Computed values

At the MS-B86bl level, TaSr2O4 (No. 139) (uniaxial [100] strain of -1.5%) shows an atomic volume of 14.8 Å^3/atom.
At the HLE17 level, GaZn2Rh (No. 11) (+1% isotropic strain within the (001) plane) shows a computed band gap of 0.00 eV.
At the GGA-PBEsol level, orthorhombic RuSrO3 shows a DOS near EF (about ±0.4 eV) of 0.834 states/eV per atom.
According to HSE06, CuAgCa2As2 (No. 187) has a computed lowest direct bandgap of 0.669 eV.
According to HSE06, FeLa2Te (No. 166) has a magnetization M of 0.12 Bohr magnetons per atom.
At the GW (G₀W₀@HSE06) level, chalcopyrite-type CuPN2 (+1.6% isotropic strain within the (100) plane) shows a computed lowest direct bandgap of 3.713 eV.
According to GGA-PBEsol, Sr2ZnO2Cl2 (C2/m) has an atomic volume of 19.9 Å^3/atom.
According to PET-OMat-S (machine-learned potential), PbGeS2 (No. 123) has an atomic volume of 24.0 Å^3/atom.
At the GGA-PBEsol level, Zn2Cu4MnMg (No. 123) (+3% isotropic strain within the (100) plane) shows an atomic volume of 13.3 Å^3/atom.
At the r²SCAN level, Cu3K2RbSb2 (No. 166) (lattice parameters set to RbK2Cu3As2 values) shows an elastic tensor component C33 of 71.16 GPa, an elastic tensor component C44 of 23.45 GPa, a polycrystalline Poisson's ratio ν (Hill average) of 0.314, a longitudinal acoustic velocity (polycrystalline average) of 3.626 km/s, a polycrystalline transverse sound velocity of 1.889 km/s and a Debye characteristic temperature from elastic data of 215.1 K.
According to GGA-PBEsol, Sn4CuAg2Ni (No. 12) has a computed band gap of 0.00 eV.
At the PET-MAD-S 1.6+D3(BJ) (machine-learned potential) level, Fr3HCl2 (P-3m1) shows a formation energy per atom of -1.49 eV/atom.
According to GGA-PBEsol, GaAg2ZnLa4 (No. 160) (ordered R3m structure with 75% unlike-atom pairs) has a formation energy per atom of -0.32 eV/atom.
At the HSE12 level, Al2Mo2Ti (No. 127) shows a computed band gap of 0.00 eV.
Measurements on AgSbTe2 (Fm-3m) find a formation enthalpy of -44.5 kJ/mol (298 K, EMF). At the RPA@r2SCAN level, AgSbTe2 (No. 38) (remark: doubtful: it includes the strain energy of another functional's geometry) shows a formation energy per atom of 0.04 eV/atom.
At the HSE06 level, TaCrNi2O6 (No. 146) (remark: doubtful) shows an average electron effective mass of 1.21 mₑ.
At the GGA-PBEsol level, Mn2NpSi2 (No. 123) shows an atomic volume of 14.8 Å^3/atom.
According to SevenNet-l3i5+D3(BJ) (machine-learned potential), Sb4Te3 (No. 166) (-2.25% (0001) biaxial strain, out-of-plane dimension fixed) has a strain energy of 9.644 meV atom⁻¹ and an average in-plane stress (σxx + σyy)/2 (tensile > 0) of -2.331 GPa.
At the HSE06+D3(BJ) level, ZrTeS4 (No. 10) shows a computed lowest direct bandgap of 1.579 eV.
According to TM, ordered CdSe0.5Te0.5 (No. 129) (uniaxial [100] strain of +1.5%) has a DOS near EF (about ±0.2 eV) of 0.268 states/eV per atom.
At the OFR2 level, RhLa2CaO6 (No. 148) (remark: doubtful: the average over energy may be far from the value at the Fermi level itself, and can even change the other way) shows a DOS near EF (about ±0.2 eV) of 0.522 states/eV per atom.
According to GGA-PBEsol, Sc2FeSi2 (No. 127) (lattice parameters set to FeTi2Si2 values) has a DOS near EF (about ±0.2 eV) of 0.624 states/eV per atom, a spin polarisation near the Fermi level of -0.52 % and a largest atomic spin magnetic moment of 0.683 Bohr magnetons.
According to SevenNet-l3i5 (machine-learned potential), Ag3Ir3Ru2 (No. 25) has a polycrystalline shear modulus in the Voigt-Reuss-Hill approximation of 37.54 GPa, a Young's modulus (Voigt–Reuss–Hill average) of 104.8 GPa, a polycrystalline Poisson's ratio ν (Hill average) of 0.395, a longitudinal acoustic velocity (polycrystalline average) of 3.822 km/s, a polycrystalline transverse sound velocity of 1.591 km/s and a Debye characteristic temperature from elastic data of 215.3 K.
According to GGA-PBEsol, NiCo3Mn4 (No. 38) has an atomic volume of 10.1 Å^3/atom.
According to HSE06, PtUP2 (No. 129) has a computed band gap of 0.00 eV.
According to RPA@PBEsol, Al2CoCu (No. 123) (remark: doubtful: it includes the strain energy of another functional's geometry) has a formation energy per atom of -0.33 eV/atom.
At the MACE-MPA-0 (machine-learned potential) level, BaAuZn2Ge (I4mm) (remark: without LO-TO splitting) shows a maximum zone-center phonon frequency (no LO-TO splitting) of 155 cm^-1.
According to PET-OMat-S (machine-learned potential), Zn3Au8 (No. 12) has a polycrystalline shear modulus in the Voigt-Reuss-Hill approximation of 22.86 GPa, a Young's modulus (Voigt–Reuss–Hill average) of 64.44 GPa, a polycrystalline Poisson's ratio ν (Hill average) of 0.409, a longitudinal acoustic velocity (polycrystalline average) of 3.088 km/s, a polycrystalline transverse sound velocity of 1.209 km/s and a Debye characteristic temperature from elastic data of 158.4 K.
According to r²SCAN, Al4Cu5Pt (No. 156) (-1.2% isotropic strain within the (0001) plane) has a unit-cell edge length a of 2.679 Å, a unit-cell edge length c of 21.41 Å, a mass density of 7.746 g/cc, a mean nearest-neighbour (NN) spacing of 2.572 Å, a d_min(Al–first shell) of 2.532 Å and a distance from Al to its farthest first-shell neighbor of 2.874 Å.
Experiment gives V2C (Pbcn) a volume of 10.99 Å³/atom (diffraction). At the OFR2 level, V2C (No. 164) shows an atomic volume of 10.7 Å^3/atom.
At the LAK level, Pt5ScAs (No. 123) shows a computed band gap of 0.00 eV.
At the MACE-MPA-0 (machine-learned potential) level, AlLu3Te6 (No. 148) shows a bulk modulus B of 34 GPa.